formula; space group; system; lab value; theory; remark; ω_max(Γ) [1/cm]
Au4InBi; R3; +1.5% uniaxial strain along [0001]; -; DFT-LDA; without LO-TO splitting; 215
tetragonal TlKPb₂I₆; P4/mmm, no. 123; fixed CsKPb₂I₆ cell; -; MACE-MPA-0 (machine-learned potential); without LO-TO splitting; 124
tetragonal BaSrHfPbO₆; P4₂/mmc, no. 131; -; -; MACE-MPA-0 (machine-learned potential); without LO-TO splitting; 736
orthorhombic Na₃Cl₂Br; Immm, no. 71; -; -; PET-OMat-S+D3(BJ) (machine-learned potential); without LO-TO splitting; 200
orthorhombic ordered PbS₀.₇₅Se₀.₂₅; Cmmm, no. 65; (001) biaxial strain, ε = +3%; -; PET-OMat-S (machine-learned potential); without LO-TO splitting; 208
B2 IrAl; Pm-3m; -1% uniaxial strain along [111]; -; DFT-LDA; without LO-TO splitting; 314
FeTaSe₄; -; atomically thin sheet, uniaxial strain of +1.2% parallel to the shortest primitive vector; -; GGA-PBE; without LO-TO splitting; 307
rhombohedral Ga₂S₃; R-3c, no. 167; -; Ga2S3 (Cc): highest zone-centre phonon 407 cm⁻¹ (powder, Raman scattering); PET-MAD-S 1.6 (machine-learned potential); without LO-TO splitting; 378
monoclinic ordered In₀.₂₅Ga₀.₇₅Sb; Pm, no. 6; -; -; GGA-PBE; without LO-TO splitting; 206
orthorhombic MgCd₂ZnSe₄; Amm2, no. 38; [100] axis strained uniaxially by -2.4%; -; GGA-PBEsol; without LO-TO splitting; 293
AuInO2; P63/mmc; -; -; MACE-MPA-0 (machine-learned potential); without LO-TO splitting; 561
orthorhombic TiSi; Cmmm, no. 65; under uniaxial strain of +2% in the [010] direction, other dimensions fixed; -; GGA-PBEsol; without LO-TO splitting; 360